Calculated properties

Calculations on HfWO$_{4}$ (space group Pmn2$_{1}$, no. 31) with PET-OMat-S (machine-learned potential) (remark: doubtful: it relaxed to a cell whose proportions differ from the given one's by over 8%) yield a min. optical phonon freq. at Γ (imag. as negative) of -211.1 1/cm.

Calculations on FeCoNi (space group P3m1, no. 156) with PBE yield a total magnetic moment per atom of 1.60 Bohr magnetons per atom. When Fe0.333Co0.333Ni0.333 (alloy, Fm-3m) is measured, the saturation moment per atom is 1.702 μB (5 K, SQUID magnetometry).

Calculations on L10 NiFe (space group P4/mmm, no. 123) (Cmmm starting structure) with r2SCAN (remark: doubtful: it includes the strain energy of another functional's geometry) yield an energy difference ΔE with respect to the P4/mmm phase of 0.33 meV per atom.

Calculations on cubic perovskite magnesium metatitanate with PBEsol yield a Hill shear modulus of 91.31 GPa, a Young's modulus E in the Hill approximation of 236.8 GPa, a C11 of 365.3 GPa, a C12 of 108.9 GPa and a C44 of 72.56 GPa.

With r²SCAN+rVV10, we obtain for CaLa$_{2}$HfO$_{6}$ (space group P2$_{1}$/c, no. 14) (remark: doubtful: it includes the strain energy of another functional's geometry) a formation energy from the elements of -3.82 eV/atom.

Calculations on PbSi$_{5}$C$_{3}$Ge$_{3}$ (space group P3m1, no. 156) with PBE yield a D(E) averaged from about 0.4 eV below to about 0.4 eV above E$_{F}$ of 0.280 states/eV per atom.

Calculations on TaP (space group P63mc) with PET-MAD-S 1.6 (machine-learned potential) (remark: doubtful: it relaxed to a cell whose proportions differ from the given one's by over 8%) yield a V/N of 18.7 Å³/atom.

Calculations on a 2D sheet of germanium monoselenide (GeSe) (biaxially strained in plane by +1.6%) with HSE06@PBE yield a computed band gap of 1.42 eV.

With r2SCAN, we obtain for cristobalite-type boron phosphate (space group I$\bar{4}$, no. 82) (-1.5% strain along [110], no Poisson relaxation) (remark: without LO-TO splitting) a top zone-centre optical mode of 1126 1/cm.

Calculations on hexagonal BaVSe3 (space group P63/mmc) (+2% biaxial strain in the (0001) plane, other dimensions held) with PBE yield a computed band gap of 0.00 eV.

Calculations on GeSi$_{3}$O$_{8}$ (space group C2/m, no. 12) (under biaxial strain of -1.6% in the (001) plane) with SevenNet-0 (machine-learned potential) yield a strain energy of 6.761 meV per atom and a half-trace of the in-plane stress tensor (compression negative) of -7.984 GPa.

Calculations on HfZr3S8 (space group C2/m) with PBEsol yield a computed band gap of 0.00 eV.

With PBEsol, we obtain for SrPbZr$_{2}$O$_{6}$ (space group I$\bar{4}$2m, no. 121) (under biaxial strain of -3% in the (001) plane) a lattice parameter along the a axis of 5.580 Å, a lattice constant c of 8.515 Å, a density of 7.179 g cm⁻³, a mean nearest-neighbor separation of 2.167 Å, a smallest first-neighbour distance of strontium of 2.523 Å and a first-shell Sr bond distance (max.) of 2.790 Å.

With PBEsol, we obtain for In2GaSb3 (space group Imm2) (+3.6% uniaxial strain along [100], other dimensions held) a computed band gap of 0.00 eV.

With PBE, we obtain for TaNbN$_{2}$ (space group P4/mmm, no. 123) (remark: doubtful: it includes the strain energy of another functional's geometry) a formation energy from the elements of -0.92 eV/atom.

With PBE, we obtain for yttrium orthoaluminate (YAlO$_{3}$) (space group R32, no. 155) a density of 4.674 g cm⁻³, a mean nearest-neighbor separation of 2.025 Å, a lattice parameter along the a axis of 5.379 Å, a lattice constant c of 13.94 Å and a mean Al-site bond distance (CN = 6) of 1.997 Å. Experimentally, YAlO3 (orthorhombic, Pnma) has a density of 5.35 g/cm³ (single crystal, undoped).